Computed values

Formula, Space group, System, Functional, Remark, Result, expt.
InGa4As5, I-4m2, -, GFN1-xTB (tight binding), -, cell volume per atom 24.2 A^3/atom, -
Se3 Sn2 Zn1, #164, -, r2SCAN meta-GGA, -, cell volume per atom 24.3 A^3/atom, -
S1 Se1 Sn1, -, "ultrathin sheet, in-plane εxx = εyy = +1%", DFT (PBEsol), without LO-TO splitting, highest phonon wavenumber at q = 0 (without LO–TO splitting) 319 cm-1, -
S4 Sn1 W1, #187, cell parameters taken from WReS4, rVV10, -, density of states within about 0.2 eV of the Fermi energy 0.212 states/eV per atom, -
vacancy-ordered double perovskite Cs2PtI6, -, "(111) biaxial strain, ε = +1.6%", SevenNet-0 (machine-learned potential), -, "energy relative to the unstrained structure 0.799 meV atom⁻¹; average in-plane normal stress (+ tensile, − compressive) 0.184 GPa", -
Al3 As1 P2, #164, "(0001) biaxial strain, ε = +3%", MACE-MPA-0 (machine-learned potential), -, "energy relative to the unstrained structure 14.42 meV atom⁻¹; average in-plane normal stress (+ tensile, − compressive) 4.440 GPa", -
Bi2 Fe1 O6 Ru1, #146, "(0001) biaxial strain, ε = +1%", DFT (PBE), doubtful, "energy relative to the unstrained structure 1.662 meV atom⁻¹; average in-plane normal stress (+ tensile, − compressive) 2.103 GPa", -
pre-perovskite PbTiO3, I4/m, -, SevenNet-l3i5 (machine-learned potential), -, cell volume per atom 15.4 A^3/atom, "volume = 14.65 Å³/atom (293 K, diffraction)"
ReMoS2Se2, P3m1, -, rev-vdW-DF2, -, formation energy per atom -0.55 eV atom⁻¹, -
MoTe2, -, sheet, HSE06 hybrid DFT, -, calculated energy band gap 1.68 eV, -
N2 Ta1 Ti1, #164, -, DFT (PBEsol), -, density of states within about 0.2 eV of the Fermi energy 0.549 states/eV per atom; average Fermi velocity 3.501 10⁵ m/s, -
Hf1 N2 Ti1, #187, -, rSCAN, doubtful: it includes the strain energy of another functional's geometry, formation energy per atom -1.89 eV atom⁻¹, -
B2 RuAl, #221, -, r2SCAN meta-GGA, -, density of states within about 0.2 eV of the Fermi energy 0.757 states/eV per atom; average Fermi velocity 5.815 10⁵ m/s; melting temperature 2635 K, melting point = 2333 K (B2)
C2 Hf1 Si1, #160, [1-100] axis strained uniaxially by +1.5%, DFT (PBE), -, hole eff. mass (directional harmonic avg.) 1.079 mₑ; energy relative to the unstrained structure 2.189 meV atom⁻¹; uniaxial tensile stress (negative in compression) 3.548 GPa, -
Pt1 Te1, #166, "(0001) biaxial strain, ε = +1%", PBE+D3(BJ), -, "density of states within about 0.2 eV of the Fermi energy 0.480 states/eV per atom; average Fermi velocity 8.228 10⁵ m/s; energy relative to the unstrained structure 1.954 meV atom⁻¹; average in-plane normal stress (+ tensile, − compressive) 1.543 GPa", -
O6 Pb2 Ti1 Zr1, #107, -, DFT (PBE), -, cell volume per atom 14.2 A^3/atom, -